Simulation summary

| crystal | symmetry | method | remark | result | measured |
|---|---|---|---|---|---|
| hexagonal strontium palladium tin germanide Sr₃PdSn₃Ge₂ | P6̄2m | r2SCAN meta-GGA | - | stiffness coefficient c11 70.3 GPa; stiffness coefficient c12 54.2 GPa; stiffness coefficient c13 30.9 GPa; stiffness coefficient c33 106 GPa; stiffness coefficient c44 36.2 GPa | - |
| monoclinic mercury gallium chloride HgGaCl₃ | P2₁ | r2SCAN+rVV10 | - | stiffness coefficient c11 55.2 GPa; stiffness coefficient c12 10.3 GPa; stiffness coefficient c13 12.5 GPa; stiffness coefficient c22 20.9 GPa; stiffness coefficient c23 5.0 GPa; stiffness coefficient c33 27.8 GPa | - |
| monoclinic intermetallic Sr₃ZnSn₃ | C2/m | r2SCAN meta-GGA | - | stiffness coefficient c11 72.3 GPa; stiffness coefficient c12 23.6 GPa; stiffness coefficient c13 17.9 GPa; stiffness coefficient c22 71.5 GPa; stiffness coefficient c23 19.9 GPa; stiffness coefficient c33 83.4 GPa | - |
| orthorhombic intermetallic Sc₂TiPd₃ | Cmmm | r2SCAN meta-GGA | elastically unstable | stiffness coefficient c11 190 GPa; stiffness coefficient c12 116 GPa; stiffness coefficient c13 97.3 GPa; stiffness coefficient c22 152 GPa; stiffness coefficient c23 94.9 GPa; stiffness coefficient c33 169 GPa | - |
| Mg2CdSe3 | Cc | r2SCAN+rVV10 | - | stiffness coefficient c11 78.5 GPa; stiffness coefficient c12 40.5 GPa; stiffness coefficient c13 35.7 GPa; stiffness coefficient c22 78.7 GPa; stiffness coefficient c23 35.7 GPa; stiffness coefficient c33 83.8 GPa | - |
| Mg14InAl | P4/mmm | r2SCAN meta-GGA | - | stiffness coefficient c11 78.5 GPa; stiffness coefficient c12 17.9 GPa; stiffness coefficient c13 31.5 GPa; stiffness coefficient c33 63.9 GPa; stiffness coefficient c44 27.6 GPa; stiffness coefficient c66 19.4 GPa | - |
| alpha-quartz SiO2 | P3221 | r2SCAN meta-GGA | - | stiffness coefficient c11 86.4 GPa; stiffness coefficient c12 8.5 GPa; stiffness coefficient c13 12.0 GPa; stiffness coefficient c33 106 GPa; stiffness coefficient c44 59.0 GPa; stiffness coefficient c14 18.2 GPa | C11 86.7 GPa (quartz, trigonal, single crystal), C12 7.036 GPa (296 K, ultrasonic pulse-echo), C13 11.9 GPa (experiment quoted from Kushibiki et al.), C33 107 GPa (quartz, single crystal), C44 58 GPa (α-quartz, single crystal, approximately constant field) |
| monoclinic thulium iron oxide TmFe₂O₄ | C2/m | r2SCAN+U | - | stiffness coefficient c46 -5.5 GPa | - |
| WCr2 | Fd-3m | r2SCAN meta-GGA | - | stiffness coefficient c11 342 GPa; stiffness coefficient c12 273 GPa; stiffness coefficient c44 131 GPa | - |
| monoclinic SrBaGeS₄ | P2₁/m | r2SCAN+rVV10 | - | stiffness coefficient c11 66.1 GPa; stiffness coefficient c12 18.7 GPa; stiffness coefficient c13 29.3 GPa; stiffness coefficient c22 70.2 GPa; stiffness coefficient c23 18.0 GPa; stiffness coefficient c33 80.6 GPa | - |
| rhombohedral intermetallic Ti₂AuAl₃ | R3̄m | r2SCAN meta-GGA | - | stiffness coefficient c11 222 GPa; stiffness coefficient c12 50.1 GPa; stiffness coefficient c13 88.3 GPa; stiffness coefficient c33 270 GPa; stiffness coefficient c44 87.0 GPa; stiffness coefficient c14 -5.9 GPa | - |
| monoclinic intermetallic BaIn₁₁Ga | C2/m | r2SCAN meta-GGA | - | stiffness coefficient c44 9.7 GPa; stiffness coefficient c55 6.8 GPa; stiffness coefficient c66 8.3 GPa; stiffness coefficient c15 -5.1 GPa; stiffness coefficient c25 -1.9 GPa; stiffness coefficient c35 -1.1 GPa | - |